Calculated properties

Compound & Symmetry & Case & Theory & Result & lab value \\
\hline
Ga₆PAs₄Sb & P3m1 & - & DFT-r2SCAN & lattice constant a 4.023 Å; lattice constant c 19.94 Å; density 5.173 g/cm³; mean distance to the nearest neighbour 2.452 Å & - \\
AuAg₃ & I4/mmm & - & DFT-r2SCAN & lattice constant a 4.109 Å; lattice constant c 8.213 Å; density 12.47 g/cm³; mean distance to the nearest neighbour 2.905 Å; shortest distance from Ag to its first shell of neighbours 2.905 Å; longest distance from Ag to its first shell of neighbours 2.906 Å & - \\
Cs₅HF₄ & C2/m & - & DFT-r2SCAN & lattice constant a 14.24 Å; lattice constant b 4.285 Å; lattice constant c 10.52 Å; density 4.410 g/cm³; mean distance to the nearest neighbour 3.012 Å; β of the conventional cell 119.6 ° & - \\
InAl₄N₅ & R3̄m & (0001) in-plane biaxial strain of -0.8% & DFT-r2SCAN & lattice constant a 2.918 Å; lattice constant c 36.48 Å; density 5.422 g/cm³; mean distance to the nearest neighbour 2.054 Å; shortest distance from In to its first shell of neighbours 2.246 Å; longest distance from In to its first shell of neighbours 2.246 Å & - \\
CaAlAsO & P6₃mc & - & DFT-r2SCAN & lattice constant a 3.897 Å; lattice constant c 11.28 Å; density 3.537 g/cm³; mean distance to the nearest neighbour 2.076 Å & - \\
YHBr2 & P63/mmc & -2.4% biaxial strain in the (0001) plane & r2SCAN+D3(BJ) & lattice constant a 3.725 Å; lattice constant c 14.19 Å; density 4.865 g/cm³; mean distance to the nearest neighbour 2.523 Å; shortest distance from Br to its first shell of neighbours 2.895 Å; longest distance from Br to its first shell of neighbours 2.895 Å & - \\
Pt5S3Se5Te2 & P3m1 & at 4 GPa & r2SCAN+D3(BJ) & lattice constant a 3.728 Å; lattice constant c 24.01 Å; density 9.892 g/cm³; mean distance to the nearest neighbour 2.493 Å; shortest distance from S to its first shell of neighbours 2.434 Å; longest distance from S to its first shell of neighbours 2.436 Å & - \\
Rb₂AuAgSe₂ & C2/m & - & DFT-r2SCAN & lattice constant a 15.59 Å; lattice constant b 5.026 Å; lattice constant c 5.538 Å; density 4.852 g/cm³; mean distance to the nearest neighbour 2.792 Å; β of the conventional cell 90.62 ° & - \\
Pt₂B & P6₃/mmc & (0001) in-plane biaxial strain of +0.75% & DFT-r2SCAN & lattice constant a 2.948 Å; lattice constant c 10.28 Å; density 17.22 g/cm³; mean distance to the nearest neighbour 2.188 Å; shortest distance from B to its first shell of neighbours 2.188 Å; longest distance from B to its first shell of neighbours 2.188 Å & - \\
rock-salt BaO & Fm-3m & at 1 GPa & DFT-r2SCAN & lattice constant a 5.519 Å; density 6.059 g/cm³; mean distance to the nearest neighbour 2.759 Å; shortest distance from O to its first shell of neighbours 2.759 Å; longest distance from O to its first shell of neighbours 2.759 Å; change in volume -1.273 % & BaO (Fm-3m) at ambient pressure: a = 5.52 Å; BaO (rock salt, Fm-3m) at ambient pressure: density = 5.992 g/cm³ (298 K, X-ray density) \\
Li4AgCl5 & R3m & +2% uniaxial strain along [1-100] & DFT-r2SCAN & lattice constant a 3.952 Å; lattice constant c 48.83 Å; density 2.395 g/cm³; mean distance to the nearest neighbour 2.378 Å; shortest distance from Cl to its first shell of neighbours 2.355 Å; longest distance from Cl to its first shell of neighbours 2.596 Å & - \\
AlB₄N₅ & I4̄m2 & -1% uniaxial deformation along [110] & DFT-r2SCAN & lattice constant a 2.637 Å; lattice constant c 19.19 Å; density 3.490 g/cm³; mean distance to the nearest neighbour 1.611 Å; shortest distance from N to its first shell of neighbours 1.587 Å; longest distance from N to its first shell of neighbours 1.595 Å & - \\
In5NP2As2 & R3m & -1.6% biaxial strain in the (0001) plane & DFT-r2SCAN & lattice constant a 4.045 Å; lattice constant c 51.06 Å; density 5.508 g/cm³; mean distance to the nearest neighbour 2.447 Å; shortest distance from As to its first shell of neighbours 2.565 Å; longest distance from As to its first shell of neighbours 2.624 Å & - \\
ilmenite-type MnNiO₃ & - & (0001) in-plane biaxial strain of -2% & DFT-HSE06 & lattice constant a 4.786 Å; lattice constant c 13.85 Å; density 5.863 g/cm³; mean distance to the nearest neighbour 1.877 Å; shortest distance from Mn to its first shell of neighbours 1.852 Å; longest distance from Mn to its first shell of neighbours 1.895 Å & unstrained MnNiO3 (ilmenite, R-3): a = 4.905 Å (298 K) \\
W₃VCN & Imm2 & (010) in-plane biaxial strain of +3% & DFT-r2SCAN & lattice constant a 4.342 Å; lattice constant b 4.202 Å; lattice constant c 8.104 Å; density 14.11 g/cm³; mean distance to the nearest neighbour 2.101 Å; shortest distance from C to its first shell of neighbours 2.109 Å & - \\
epsilon-InSe & P6̄m2 & (0001) in-plane biaxial strain of +2.4% & r2SCAN+D3(BJ) & lattice constant a 4.120 Å; lattice constant c 16.56 Å; density 5.288 g/cm³; mean distance to the nearest neighbour 2.668 Å; shortest distance from In to its first shell of neighbours 2.668 Å; longest distance from In to its first shell of neighbours 2.792 Å & unstrained InSe (P-6m2): a = 4.005, c = 16.64 Å (X-ray diffraction); unstrained InSe (phase not stated): density = 5560 kg/m³, or 5.56 g/cm³ \\
AlB2-type CrB2 & P6/mmm & +2.25% biaxial strain in the (11-20) plane & DFT-r2SCAN & lattice constant a 3.026 Å; lattice constant c 3.125 Å; density 5.011 g/cm³; mean distance to the nearest neighbour 1.924 Å; shortest distance from Cr to its first shell of neighbours 2.323 Å; longest distance from Cr to its first shell of neighbours 2.356 Å & unstrained CrB2 (P6/mmm): a = 2.972, c = 3.083 Å (single crystal, single-crystal neutron diffraction), density = 5.15 g/cm³ \\
Sn₂PtSSe₅ & P3m1 & under 6 GPa pressure & r2SCAN+rVV10 & lattice constant a 3.712 Å; lattice constant c 16.00 Å; density 7.473 g/cm³; mean distance to the nearest neighbour 2.591 Å; shortest distance from Pt to its first shell of neighbours 2.426 Å; longest distance from Pt to its first shell of neighbours 2.484 Å & - \\
Zr₅In & P6̄2m & - & DFT-PBEsol & lattice constant a 5.456 Å; lattice constant c 5.147 Å; density 7.146 g/cm³; mean distance to the nearest neighbour 3.106 Å & - \\
ZnSeF & C2 & - & DFT-r2SCAN & lattice constant a 8.451 Å; lattice constant b 6.362 Å; lattice constant c 5.933 Å; density 4.309 g/cm³; mean distance to the nearest neighbour 2.085 Å; mean distance from Se to its 3 nearest neighbours 2.417 Å & - \\
In₇Sn₂ & P3̄1m & (112̄0) in-plane biaxial strain of +1.6% & DFT-r2SCAN & lattice constant a 5.913 Å; lattice constant c 8.158 Å; density 7.097 g/cm³; mean distance to the nearest neighbour 3.340 Å; shortest distance from Sn to its first shell of neighbours 3.337 Å; longest distance from Sn to its first shell of neighbours 3.456 Å & - \\
CdZn2STe2 & I-4m2 & -1.5% uniaxial strain along [001] & DFT-HSE06 & lattice constant a 4.294 Å; lattice constant c 17.91 Å; density 5.336 g/cm³; mean distance to the nearest neighbour 2.566 Å; shortest distance from Cd to its first shell of neighbours 2.788 Å; longest distance from Cd to its first shell of neighbours 2.788 Å & - \\
LuAg2GaS4 & I-4 & - & DFT-HSE06 & lattice constant a 5.802 Å; lattice constant c 11.41 Å; density 5.091 g/cm³; mean distance to the nearest neighbour 2.396 Å & - \\
HfZrMoZn & P4mm & - & DFT-r2SCAN & lattice constant a 3.393 Å; lattice constant c 6.402 Å; density 9.713 g/cm³; mean distance to the nearest neighbour 2.860 Å & - \\
ZnCd₂Al₃Bi₃Te₃ & Cm & - & DFT-r2SCAN & lattice constant a 7.804 Å; lattice constant b 13.53 Å; lattice constant c 7.827 Å; density 5.885 g/cm³; mean distance to the nearest neighbour 2.717 Å; β of the conventional cell 109.4 ° & - \\
Mg2Hf2Ti & I4/mmm & - & DFT-r2SCAN & lattice constant a 3.020 Å; lattice constant c 23.30 Å; density 7.090 g/cm³; mean distance to the nearest neighbour 2.995 Å & - \\
Hf₂SnS₂Se₄ & P3m1 & - & r2SCAN+D3(BJ) & lattice constant a 3.729 Å; lattice constant c 18.35 Å; density 6.431 g/cm³; mean distance to the nearest neighbour 2.626 Å; shortest distance from Se to its first shell of neighbours 2.661 Å; longest distance from Se to its first shell of neighbours 2.681 Å & - \\
RaSrBr₄ & R3̄m & (0001) in-plane biaxial strain of +3% & DFT-r2SCAN & lattice constant a 5.597 Å; lattice constant c 25.48 Å; density 4.564 g/cm³; mean distance to the nearest neighbour 3.235 Å; shortest distance from Br to its first shell of neighbours 3.112 Å; longest distance from Br to its first shell of neighbours 3.936 Å & - \\
Zn₂Ga₂O₅ & R3m & - & DFT-r2SCAN & lattice constant a 3.176 Å; lattice constant c 33.64 Å; density 5.936 g/cm³; mean distance to the nearest neighbour 1.944 Å & - \\
1T-HfS₂ & P3̄m1 & +0.75% uniaxial deformation along [112̄0] & r2SCAN+D3(BJ) & lattice constant a 3.623 Å; lattice constant c 5.857 Å; density 6.025 g/cm³; mean distance to the nearest neighbour 2.532 Å; shortest distance from S to its first shell of neighbours 2.532 Å; longest distance from S to its first shell of neighbours 2.539 Å & unstrained HfS2 (C6, P-3m1): a = 3.622, c = 5.88 Å; unstrained HfS2 (P-3m1): density = 6.18 g/cm³ (pycnometry) \\
MgCdZn₂S₄ & R3m & - & DFT-r2SCAN & lattice constant a 3.938 Å; lattice constant c 38.87 Å; density 3.777 g/cm³; mean distance to the nearest neighbour 2.375 Å & - \\
Sn₅Ge₄Si & Imm2 & under 2 GPa pressure & DFT-r2SCAN & lattice constant a 4.257 Å; lattice constant b 4.262 Å; lattice constant c 30.26 Å; density 5.519 g/cm³; mean distance to the nearest neighbour 2.586 Å; shortest distance from Sn to its first shell of neighbours 2.615 Å & - \\